Simulation summary

rVV10 run on C5H11NO2 (P21/c, #14) finished: V/N = 8.2 Å³/atom [measured: volume 8.79 Å³/atom (100 K, diffraction)]
r²SCAN run on orthorhombic barium disilicide (Pnma, #62), at 4 GPa finished: V/N = 26.8 Å³/atom [measured: BaSi2 (Pnma) at ambient pressure: volume 29.03 Å³/atom (diffraction)]
PET-OMat-S (machine-learned potential) run on Fe2LaSi (P63/mmc, #194) finished: V/N = 18.6 Å³/atom
HSE06 run on AlAuV4Ge2 (P-6m2, #187) finished: V/N = 14.4 Å³/atom
BLYP run on B2 VRu (Pm-3m), at 4 GPa finished: V/N = 13.9 Å³/atom [measured: VRu (Pm-3m) at ambient pressure: volume 13.50 Å³/atom (diffraction)]
r²SCAN run on PbAgY (P63/mmc, #194) finished: V/N = 24.8 Å³/atom
PET-OMat-S (machine-learned potential) run on D019 Ti3In (P63/mmc) finished: V/N = 18.2 Å³/atom
PBEsol run on Sn3Al5 (P4/mmm, #123) finished: V/N = 20.4 Å³/atom